Al3Sb2As (space group P3m1), Hg substituting for Al (next to 1 As and 3 Sb), 1 in 12
functional: PET-OMat-S (machine-learned potential)
substitutional energy: 1.14 eV

Al4BAs4Sb (space group P1, triclinic), Pb at the Al position (site 1 of 4), 1 in 12
functional: PET-OMAD-S (machine-learned potential)
substitutional energy: 1.50 eV

ZrOs (space group Pm-3m), (110) surface, 9.3 Å film
functional: DFT (PBE)
average nearest-neighbor distance: 2.769 Å
z_max − z_min of the slab's atomic positions: 7.003 Å
minimum atomic pair distance r_min: 2.692 Å

BN (space group P-6m2), Si substituting for B (site 1 of 2), 1 in 18
functional: rev-vdW-DF2
lattice parameter along the a axis: 2.527 Å
c-axis length: 6.813 Å
doped-site bond distance d_avg, averaged over the 3 nearest neighbours: 1.704 Å
relative change in volume per atom: 6.491 %

TaMoSe3Te (space group P3m1, trigonal), I at the Te position, 1 in 4
functional: PBE+D3(BJ)
lattice parameter along the a axis: 3.402 Å
c-axis length: 12.95 Å
doped-site bond distance d_avg, averaged over the 3 nearest neighbours: 2.815 Å
relative change in volume per atom: 0.486 %

α-silicon nitride (space group P31c, trigonal), Sb at the Si position (site 2 of 2), 1 in 12
functional: SevenNet-l3i5 (machine-learned potential)
substitutional energy: 5.67 eV

ordered Ta0.5Nb0.5C (space group P-6m2, hexagonal), Cl at the C position (next to 3 Nb and 2 Ta), 1 in 16
functional: DFT-LDA
remark: doubtful
substitutional energy: 2.53 eV

ordered Ge0.5Si0.5O2 (space group C2221, orthorhombic), (110) slab, 5.0 Å film
functional: DFT (PBE)
CBM depth below vacuum: 4.28 eV

La2Ni2In (space group P4/mbm, tetragonal), (100) slab, 7.5 Å film
functional: DFT (PBEsol)
DOS within ~0.2 eV of EF: 0.730 states/eV per atom

AgCu (space group P4/nmm, tetragonal), (110) slab, 4.0 Å film
functional: DFT-LDA
remark: doubtful: the k-mesh, or the interpolation on it, may be too coarse
DOS within ~0.2 eV of EF: 0.286 states/eV per atom

wurtzite cuprous chloride
functional: DFT (r2SCAN)
remark: doubtful: it includes the strain energy of another functional's geometry
ΔEf: -0.55 eV/atom
expt.: CuCl (cubic, F-43m): formation enthalpy = -136 kJ/mol

Mg2Sn (magnesium stannide) (space group P-62m, hexagonal), (10-10) slab, 4.9 Å film
functional: AM05
work function: 3.34 eV

Pt4Pd (space group C2/m, monoclinic)
functional: DFT (PBEsol)
lattice parameter along the a axis: 9.170 Å
lattice parameter b: 2.763 Å
c-axis length: 6.766 Å
mass per unit volume: 19.74 g/cm3
average nearest-neighbor distance: 2.744 Å
∠(a, c) of the conventional cell: 119.5 °

NbWGe2Si2, (100) film, about 12 Å thick (on the ordered crystal's own axes), with Pt for the outermost Ge
functional: DFT (PBEsol)
average nearest-neighbor distance: 2.631 Å
thickness between the outermost atoms: 11.05 Å
nearest-neighbor distance between a substituted site and the rest of the film: 2.658 Å

ilmenite-type LN, (0001) slab, 9.5 Å film
functional: DFT (PBEsol)
average nearest-neighbor distance: 1.915 Å
z_max − z_min of the slab's atomic positions: 7.692 Å
minimum atomic pair distance r_min: 1.880 Å

ordered Hf0.25Zr0.75O2 (space group P-4m2, tetragonal), neutral missing Hf atom, 48-atom cell
functional: optB88-vdW
net spin magnetic moment per cell: 4 μ_B
maximum local spin moment: 0.676 μ_B

SiGe2N4 (space group P21/m, monoclinic), neutral missing Ge atom (site 2 of 2), 28-atom cell
functional: DFT (PBEsol)
calculated largest gap near EF: 2.150 eV
calculated energy gap between occupied and unoccupied states: 0.000 eV

Tl3Pb (space group P63/mmc), (0001) surface, 8.4 Å film
functional: rev-vdW-DF2
remark: doubtful
DOS within ~0.2 eV of EF: 0.415 states/eV per atom

SiC (silicon carbide) (space group P3m1, trigonal)
functional: DFT-LDA
calculated largest gap near EF: 1.697 eV
calculated energy gap between occupied and unoccupied states: 1.697 eV
expt.: SiC (6H, P63mc): band gap = 2.9 eV

Ge (space group I41/amd)
functional: MACE-MPA-0 (machine-learned potential)
cell volume per atom: 23.4 Å^3/atom
expt.: Ge (Fd-3m): volume = 22.64 Å³/atom (298 K, diffraction)

In2AlSb3 (space group P3m1), (11-20) surface, 4.5 Å film
functional: PBE0@PBE
calculated band gap Eg: 2.41 eV

GeSi2N4 (space group P21/m, monoclinic), (010) slab, 7.4 Å film
functional: PBE0@PBE
CBM depth below vacuum: 3.99 eV

CsCl-type VMn, (110) slab, 4.0 Å film
functional: DFT (PBE)
remark: doubtful
DOS within ~0.2 eV of EF: 1.267 states/eV per atom

K3Au3Sb2 (space group R-3m, rhombohedral), Cd at the Au position, 1 in 12
functional: PET-OMat-S (machine-learned potential)
substitutional energy: 0.48 eV

rock-salt lead(II) sulfide, (110) slab, 4.2 Å film
functional: DFT-LDA
CBM depth below vacuum: 3.41 eV
expt.: PbS (Fm-3m): electron affinity = 4.6 eV (300 K)

ordered BiSbS1.5Te1.5, Hf at the Sb position (site 1 of 2) in a sheet, 1 in 4
functional: DFT (PBE)
lattice parameter along the a axis: 4.277 Å
lattice parameter b: 7.248 Å
thickness between the outermost atoms: 7.123 Å
doped-site bond distance d_avg, averaged over the 6 nearest neighbours: 2.770 Å
relative change in area per atom: 1.815 %

GaAl2N3 (space group Cm, monoclinic), neutral missing Ga atom (site 1 of 2), 36-atom cell
functional: DFT (PBE)
net spin magnetic moment per cell: 3.001 μ_B
maximum local spin moment: 0.436 μ_B

anatase TiO2 (space group I41/amd), Ta substituting for Ti, 1 in 10
functional: DFT (PBEsol)
substitutional energy: 0.70 eV

Ge5Si (space group Imm2), (100) surface, 6.0 Å film, hydrogen-capped
functional: DFT (PBE)
CBM depth below vacuum: 3.25 eV

gallium antimonide-I, (110) slab, 8.6 Å film
functional: DFT (PBE)
IP: 4.37 eV
expt.: ionisation energy = 4.76 eV (single crystal, (110) face, photoelectric threshold)

Li2AgAl3O6 (space group C2/m, monoclinic), neutral missing O atom (site 3 of 3), 36-atom cell
functional: revPBE
calculated largest gap near EF: 1.495 eV
calculated energy gap between occupied and unoccupied states: 1.495 eV

BeGePAs (space group R3m, rhombohedral), (11-20) slab, 5.6 Å film
functional: DFT-LDA
DOS within ~0.2 eV of EF: 0.273 states/eV per atom